Simulation summary

- monoclinic LiYO2 (P21/c), -2.4% biaxial strain parallel to (001): HSE06@PBE calculated direct band gap 5.851 eV
- BaCaZr2O6 (P4/mmm): PBE calculated direct band gap 3.530 eV
- Ba2YNbO6 (Fm-3m), -0.75% biaxial strain in the (001) plane: PBEsol calculated direct band gap 3.008 eV; vs measured: unstrained Ba2YNbO6 (Fm-3m): band gap 3.8 eV (powder, diffuse reflectance)
- lithium bismuthate (R-3c): GW (G0W0@PBE) calculated direct band gap 1.257 eV; vs measured: LiBiO3 (Pccn): optical gap 1.8 eV (diffuse reflectance)
- 3C-carborundum: PBE+D3 calculated direct band gap 4.595 eV; vs measured: smallest direct gap 6.0 eV (cubic, 300 K)
- Al2O3 (R-3): GW (G0W0@PBE) calculated direct band gap 8.650 eV; vs measured: Al2O3 (α (corundum), R-3c): band gap 9.0 eV (approximate value)
- sodium metaniobate (Pna21): RPBE calculated direct band gap 2.345 eV; vs measured: NaNbO3 (Pbcm): smallest direct gap 4.45 eV (295 K, spectroscopic ellipsometry)
- GeBi2Te4, ultrathin sheet: PBEsol calculated direct band gap 0.574 eV